Simulation summary

According to r2SCAN+rVV10, cubic NdBi (neodymium bismuthide) (Fm-3m) has a density of 8.64 g/cm3, an E_hull (compound itself excluded from the hull) of -247 meV atom⁻¹ and an electronic density of states at the Fermi level N(E_F) of 0.12 per eV per atom.
Experimentally, Pb2ScNbO6 (alloy, Pm-3m) has a band gap of 3.2 eV (optical absorption edge). At the r2SCAN+rVV10 level, Pb2ScNbO6 (Cm) shows a computed band gap of 2.95 eV.
At the DFT-r2SCAN level, hexagonal IrPt2B2 (P63/mmc) shows an E_form of -0.24 eV atom⁻¹.
In the lab, FeAsO4 (P21/c) shows an ordered moment of 4.01 μB (for Fe, 4.2 K, time-of-flight neutron powder diffraction). According to r2SCAN+U, orthorhombic FeAsO4 (ferric arsenate) (C2221) has a largest site-resolved magnetic moment of 3.84 μB, a magnetization of 0.00 T and a min(E_non-FM) − E_FM of -16 meV per magnetic atom.
At the r2SCAN+rVV10 level, trigonal Tm2Ge(TeO6)(TeO3)2 (P3) (remark: 4f moments left out) shows a magnetic moment of 0.00 μ_B/atom.
According to DFT-PBE, monoclinic europium(II) iodide has a magnetic moment of 2.33 μ_B/atom.
According to DFT-r2SCAN, rhombohedral CaMnN2 (R-3m) has an average volume per atom of 10.8 Å^3/atom.
According to DFT-r2SCAN, tetragonal ScW2Rh (P4mm) (non-spin-polarized) has a computed band gap of 0.00 eV.
At the DFT-HSE06 level, cubic IrAsSe (P213) shows a computed band gap of 2.12 eV.
As measured, FePO4 (P3121) has a volume of 13.66 Å³/atom (293 K, diffraction). According to DFT-PBE, FePO4 (Cc) has an average volume per atom of 17.9 Å^3/atom.
When Mn2Ga2S5 (P-3m1) is measured, the density is 3.73 g/cm³ (trigonal). At the r2SCAN+rVV10 level, trigonal Mn2Ga2S5 (P-3m1) shows a density of 3.83 g/cm3, an E_hull (compound itself excluded from the hull) of 14 meV atom⁻¹ and a cohesive energy E_c of 4.10 eV atom⁻¹.
At the DFT-HSE06 level, monoclinic BiHC2O6 (C2) shows a magnetic moment of 0.00 μ_B/atom.
At the DFT-r2SCAN level, Pd2PbSn3 (P-4m2) shows a magnetic moment of 0.00 μ_B/atom.
According to HSE06 with spin-orbit coupling, CaCu2S2 (P-3m1) has an offset of the lowest direct bandgap above the fundamental bandgap (HSE06 hybrid functional with spin–orbit interaction) of 0.00 eV and a HSE06 band gap reduction due to spin-orbit coupling of 0.01 eV.
At the DFT-r2SCAN level, tetragonal BaSrBi (I4/mmm) shows a magnetic moment of 0.00 μ_B/atom.
At the DFT-r2SCAN level, tetragonal PbVO3 (P4mm) shows a shear modulus of 44.6 GPa and an E-modulus of 109 GPa.
At the DFT-PBE level, Co3AuN (Pm-3m) shows a magnetic moment of 0.88 μ_B/atom.
At the r2SCAN+rVV10 level, hexagonal Cs3AgTe (P63/mmc) shows a computed band gap of 1.80 eV.
At the DFT-r2SCAN level, tetragonal V2H (divanadium hydride) (P42/m) shows an E_form of -0.10 eV atom⁻¹.
At the DFT-r2SCAN level, monoclinic KCo3CrO8 (Cm) shows a largest site-resolved magnetic moment of 1.71 μB, a magnetization of 0.00 T, a magnitude of the spin polarization at the Fermi level of 100 % and a min(E_non-FM) − E_FM of -18 meV per magnetic atom.
According to r2SCAN+rVV10, monoclinic BiGaO3 (Cm) has a density of 8.49 g/cm3, an E_hull (compound itself excluded from the hull) of 18 meV atom⁻¹ and a cohesive energy E_c of 4.57 eV atom⁻¹.
At the DFT-HSE06 level, CsRbSe (Pnma) shows a computed lowest direct bandgap of 2.95 eV.
At the DFT-r2SCAN level, hexagonal ZrTiCr4 (P63mc) shows an average volume per atom of 14.2 Å^3/atom.
According to DFT-r2SCAN, trigonal BaSr2Bi2 (P-3m1) has a density of 5.41 g/cm3 and an E_hull (compound itself excluded from the hull) of -16 meV atom⁻¹.
According to r2SCAN+D4, UTi2 (R3m) has an average volume per atom of 18.4 Å^3/atom.
According to DFT-r2SCAN, cubic Mg(N3)2 (magnesium azide) (Fd-3m) has a magnetic moment of 0.00 μ_B/atom.
At the r2SCAN+rVV10 level, monoclinic RbVP2S7 (C2) shows an average volume per atom of 23.8 Å^3/atom.
According to r2SCAN+rVV10, triclinic TlC4F (P1) has a computed band gap of 0.00 eV.
At the r2SCAN+U level, rhombohedral Sr2FeTiO6 (R-3m) shows a computed band gap of 0.84 eV.
At the r2SCAN+rVV10 level, triclinic Zr2MoO6 (P-1) shows an E_form of -3.11 eV atom⁻¹.
According to r2SCAN+D4, tetragonal ZrH4Si2O4 (P-4m2) has a magnetic moment of 0.00 μ_B/atom.
At the r2SCAN+U fit to orders level, monoclinic MnFeF5 (C2/c) (transition: Curie) shows a Weiss temperature θ from a fit to spin-configuration energies of -440 K.